Calculated properties

## cubic BAs (space group F4̄3m), -1.6% (001) biaxial strain
DFT-PBEsol results
E_strain: 7.495 meV/atom
half-trace of the in-plane stress tensor (compression negative): -5.319 GPa

## trigonal CoNi₂Ge₆ (space group P3̄m1)
SevenNet-0 (machine-learned potential) results
ΔEf: -0.2 eV/atom

## tetragonal ZrVO₄ (space group P4̄m2)
DFT-PBEsol results
ΔEf: -2.8 eV/atom

## hexagonal ZnTe (space group P6₃mc)
DFT-PBEsol results
bulk elastic modulus: 50 GPa
expt.: ZnTe (cubic ZnS type, F-43m): bulk modulus 51 GPa (mean cation polyhedral modulus, equals crystal's by symmetry)

## rhombohedral TaTiW₅Mo (space group R3m)
DFT-r2SCAN results
electronic DOS in a window of about ±0.2 eV centered on the Fermi energy: 0.549 states/eV per atom

## Hf2VN3 (space group P-3m1), +2.4% biaxial strain in the (11-20) plane
LAK results
electronic DOS in a window of about ±0.4 eV centered on the Fermi energy: 0.398 states/eV per atom

## hexagonal NaO (space group P6̄2m), -2.4% (112̄0) biaxial strain
MACE-MPA-0 (machine-learned potential) results
E_strain: 5.427 meV/atom
half-trace of the in-plane stress tensor (compression negative): -2.847 GPa

## cubic perovskite SrHfO₃
LAK results
me*: 0.50 m0

## hexagonal Nb₄P₂O (space group P6̄m2), at 8 GPa
optB88-vdW results
volume per atom: 15 Å³ per atom

## orthorhombic LiAuCu (space group Imma)
DFT-PBEsol results
remark: doubtful: it includes the strain energy of another functional's geometry
ΔEf: -0.2 eV/atom

## Hf3TiCN3 (space group I4mm)
DFT (LDA) results
remark: doubtful: it includes the strain energy of another functional's geometry
ΔEf: -1.9 eV/atom

## TaAl (space group Pm-3m)
DFT-PBE results
remark: doubtful: it includes the strain energy of another functional's geometry
ΔEf: 0.1 eV/atom
expt.: TaAl (phase not stated): formation enthalpy -19.2 kcal/mol, or -0.416 eV/atom (298 K)

## trigonal TiSnTe₄ (space group P3m1), at 1.5 GPa
PBE+D3(BJ) results
unit-cell edge length a: 3.885 Å
lattice parameter c: 12.49 Å
density ρ: 6.884 g/cc
average nearest-neighbor distance: 2.836 Å
average Te-site bond length (3 nearest neighbors): 2.838 Å

## β-InSe (space group P63/mmc)
PBE+D3(BJ) results
density ρ: 5.448 g/cc
average nearest-neighbor distance: 2.661 Å
unit-cell edge length a: 4.033 Å
lattice parameter c: 16.77 Å
min. NN distance for In: 2.661 Å
expt.: density 5.55 g/cm³ (hexagonal), a = 4, c = 16.62 Å (powder, X-ray diffraction)

## 1T-PtSe₂ (space group P3̄m1), in the unit cell of PtS₂
vdW-DF-C09 results
remark: doubtful: it relaxed to a cell whose proportions differ from the given one's by over 8%
electronic DOS in a window of about ±0.2 eV centered on the Fermi energy: 0.286 states/eV per atom
mean carrier speed at the Fermi energy: 5.462 10⁵ m/s
modulus of rigidity (Hill average): 62.86 GPa
VRH Young's modulus: 169.5 GPa
C11: 298.8 GPa
C12: 146.2 GPa

## AgAl (space group R-3m)
DFT-r2SCAN results
electronic DOS in a window of about ±0.2 eV centered on the Fermi energy: 0.298 states/eV per atom